Hg₂Mg₂Se₃Te (R3m), -1% biaxial strain in the (11-20) plane
functional: r2SCANh
calculated minimum direct band gap: 0.847 eV
elastic strain energy: 1.349 meV per atom
half-trace of the in-plane stress tensor (compression negative): -0.734 GPa

HfMnAu₄ intermetallic (C2/m)
functional: PBEsol+SOC
calculated Eg: 0.00 eV

Ga₄PN₂Sb (P4̄m2)
functional: DFT-LDA
volume: 16.8 Å^3/atom

RaSrS2 (R-3m)
functional: DFT (PBEsol)
low-frequency dielectric constant: 13.3

Nb₂MoZn intermetallic (P4/mmm), -0.75% uniaxial strain along [110]
functional: BEEF-vdW
volume: 16.7 Å^3/atom

9R copper
functional: PET-OMAD-S (machine-learned potential)
volume: 11.3 Å^3/atom
experiment: Cu (Fm-3m): volume 11.81 Å³/atom (diffraction)

ScGa4AlP6 (P3m1)
functional: r2SCAN meta-GGA
remark: doubtful
me*: 1.55 m_0

ScHBrI (R3m)
functional: DFT-LDA
K0: 37 GPa

tin germanide SnGe₉ (Cm)
functional: GFN1-xTB (tight binding)
volume: 25.0 Å^3/atom

lithium scandium carbide LiScC (F4̄3m), -2% uniaxial strain along [111]
functional: DFT (PBEsol)
remark: without LO-TO splitting
highest Γ-point phonon frequency: 538 cm⁻¹

Ru2Pt3 (R-3m), +1.6% biaxial strain in the (0001) plane
functional: DFT (PBEsol)
lowest zone-center optical phonon frequency (negative if imaginary): 56.93 cm⁻¹

Mg₂Be₂Se₃Te (R3m), -2% uniaxial strain along [1-100]
functional: r2SCAN meta-GGA
lowest zone-center optical phonon frequency (negative if imaginary): 27.28 cm⁻¹
mean clamped-ion dielectric constant: 5.260
mean long-wavelength refractive index: 2.294